Computed values

When Mg2Hg5Te7 (Cm) is calculated with PBE0, the computed largest spacing between adjacent energy levels near the Fermi level is 0.943 eV and the computed highest occupied to lowest unoccupied eigenvalue gap is 0.943 eV.
We ran HSE06 on a neutral selenium vacancy (V_{Se}) (site 2 of 3) in Zn7S4Se3 (Cm, no. 8) (periodic cell with 28 atoms) and found that its computed largest spacing between adjacent energy levels near the Fermi level is 2.125 eV and its computed highest occupied to lowest unoccupied eigenvalue gap is 2.125 eV.
When zinc substituting for indium (Zn_{In}) in wolframite indium tantalate (P2/c, no. 13) (1 in every 4 substituted) is calculated with PBEsol, the computed largest spacing between adjacent energy levels near the Fermi level is 3.652 eV and the computed highest occupied to lowest unoccupied eigenvalue gap is 0.000 eV.
We ran HSE06 on a neutral bromine vacancy (V_{Br}) in Rb2ReBr6 (Fm-3m, no. 225) (periodic cell with 36 atoms) (remark: not the ground state; doubtful) and found that its computed largest spacing between adjacent energy levels near the Fermi level is 1.555 eV, its computed highest occupied to lowest unoccupied eigenvalue gap is 1.555 eV, its total spin moment ms of the cell is 1 μ_B and its highest spin magnetic moment among all atomic sites is 3.359 μ_B.
When a neutral H interstitial in Rb2O (R-3m) (24-atom cell) is calculated with HSE06, the computed largest spacing between adjacent energy levels near the Fermi level is 0.303 eV and the computed highest occupied to lowest unoccupied eigenvalue gap is 0.000 eV.
When Cl substituting for Se in Cd2SnS2Se (P3m1) (1 in 4) is calculated with HSE06, the computed largest spacing between adjacent energy levels near the Fermi level is 0.651 eV and the computed highest occupied to lowest unoccupied eigenvalue gap is 0.000 eV.
When rhenium substituting for lithium (Re_{Li}) in antifluorite lithium oxide (3.85% Re substitution) is calculated with r2SCAN, the computed largest spacing between adjacent energy levels near the Fermi level is 2.126 eV and the computed highest occupied to lowest unoccupied eigenvalue gap is 1.420 eV. In experiments on undoped Li2O (Fm-3m), the band gap is 8.0 eV.
We ran DD-RSH-CAM on cadmium substituting for chromium (Cd_{Cr}) in Na3CrH6 (R-3, no. 148) (1 in every 7 substituted) and found that its computed largest spacing between adjacent energy levels near the Fermi level is 3.162 eV, its total spin moment ms of the cell is 17 μ_B and its highest spin magnetic moment among all atomic sites is 3.151 μ_B.
We ran PBEsol on a neutral Fe vacancy in SrLaFeSnO6 (Pc) (40-atom cell) (remark: not the ground state; doubtful) and found that its computed largest spacing between adjacent energy levels near the Fermi level is 0.619 eV.
When Ca3ZnO4 (Pmn21) is calculated with LDA, the computed largest spacing between adjacent energy levels near the Fermi level is 2.372 eV and the computed highest occupied to lowest unoccupied eigenvalue gap is 2.372 eV.
When a neutral zinc vacancy (V_{Zn}) in ScZnCrO4 (Imma, no. 74) (periodic cell with 28 atoms) is calculated with HSE06, the computed largest spacing between adjacent energy levels near the Fermi level is 1.850 eV, the computed highest occupied to lowest unoccupied eigenvalue gap is 0.107 eV, the total spin moment ms of the cell is 0.000 μ_B and the highest spin magnetic moment among all atomic sites is 2.774 μ_B.
When CsInBr3 (R-3, no. 148) is calculated with HSE06, the computed largest spacing between adjacent energy levels near the Fermi level is 1.437 eV and the computed highest occupied to lowest unoccupied eigenvalue gap is 1.437 eV.
We ran DD-r²SCANH+SOC on HgZn7SeTe7 (Pm) and found that its computed largest spacing between adjacent energy levels near the Fermi level is 1.435 eV and its computed highest occupied to lowest unoccupied eigenvalue gap is 1.435 eV.
We ran HSE06 on N substituting for O (2-fold site) in CdSO4 (Cmcm) (1 in 24) and found that its computed largest spacing between adjacent energy levels near the Fermi level is 2.923 eV, its computed highest occupied to lowest unoccupied eigenvalue gap is 2.923 eV, its total spin moment ms of the cell is 1 μ_B and its highest spin magnetic moment among all atomic sites is 0.578 μ_B.
We ran HSE06 on arsenic substituting for zinc (As_{Zn}) in ilmenite-type zinc metastannate (1 in every 8 substituted) and found that its computed largest spacing between adjacent energy levels near the Fermi level is 2.262 eV and its computed highest occupied to lowest unoccupied eigenvalue gap is 0.000 eV. Experimentally, undoped ZnSnO3 (R-3) has a band gap of 3.7 eV (powder, optical absorption).
When alpha-GeSe (Pnma) is calculated with DD-RSH-CAM, the computed largest spacing between adjacent energy levels near the Fermi level is 1.425 eV and the computed highest occupied to lowest unoccupied eigenvalue gap is 1.425 eV. As measured, it has a band gap of 1.2 eV (optical).
We ran HSE06 on Zn8S3Se4Te (Pm, no. 6) and found that its computed largest spacing between adjacent energy levels near the Fermi level is 1.872 eV and its computed highest occupied to lowest unoccupied eigenvalue gap is 1.872 eV.
When Al3P2Sb (I-4m2, no. 119) is calculated with DD-RSH-CAM, the computed largest spacing between adjacent energy levels near the Fermi level is 1.710 eV and the computed highest occupied to lowest unoccupied eigenvalue gap is 1.710 eV.
We ran evGW@r²SCAN on sulfur substituting for selenium (S_{Se}) in CsCuZnSe2 (Cmme, no. 67) (12.5% S substitution) (remark: doubtful: the step to a band edge, which was taken from another method's bands, may not hold here) and found that its computed largest spacing between adjacent energy levels near the Fermi level is 3.480 eV and its computed highest occupied to lowest unoccupied eigenvalue gap is 3.480 eV.
When platinum substituting for nickel (Pt_{Ni}) (site 1 of 3) in Mg3Ni5O8 (R-3m, no. 166) (1 in every 10 substituted) is calculated with HISS (remark: not the ground state), the computed largest spacing between adjacent energy levels near the Fermi level is 3.270 eV, the computed highest occupied to lowest unoccupied eigenvalue gap is 3.270 eV, the total spin moment ms of the cell is 18 μ_B and the highest spin magnetic moment among all atomic sites is 1.776 μ_B.
When a neutral Sn vacancy in MgSnZn2O4 (Pmm2) (32-atom cell) is calculated with DSH (remark: doubtful: the moment doesn't fit the electron count, so bands are partly filled on this k-mesh), the computed largest spacing between adjacent energy levels near the Fermi level is 0.598 eV, the computed highest occupied to lowest unoccupied eigenvalue gap is 0.000 eV, the total spin moment ms of the cell is 1.489 μ_B and the highest spin magnetic moment among all atomic sites is 0.258 μ_B.
We ran DD-r²SCANH on magnesium substituting for cadmium (Mg_{Cd}) in cadmium tin phosphide chalcopyrite (1 in every 8 substituted) and found that its computed largest spacing between adjacent energy levels near the Fermi level is 1.361 eV and its computed highest occupied to lowest unoccupied eigenvalue gap is 1.361 eV. When undoped CdSnP2 (I-42d) is measured, the band gap is 1.23 eV (77 K, direct, A transition, photoluminescence).
We ran r2SCAN on a neutral oxygen vacancy (V_{O}) (site 2 of 8) in Mg2Cd3Zn3O8 (Pm, no. 6) (periodic cell with 32 atoms) and found that its computed largest spacing between adjacent energy levels near the Fermi level is 0.740 eV and its computed highest occupied to lowest unoccupied eigenvalue gap is 0.740 eV.
When LiScAuAl (F-43m) is calculated with HSE06, the computed largest spacing between adjacent energy levels near the Fermi level is 0.644 eV and the computed highest occupied to lowest unoccupied eigenvalue gap is 0.644 eV.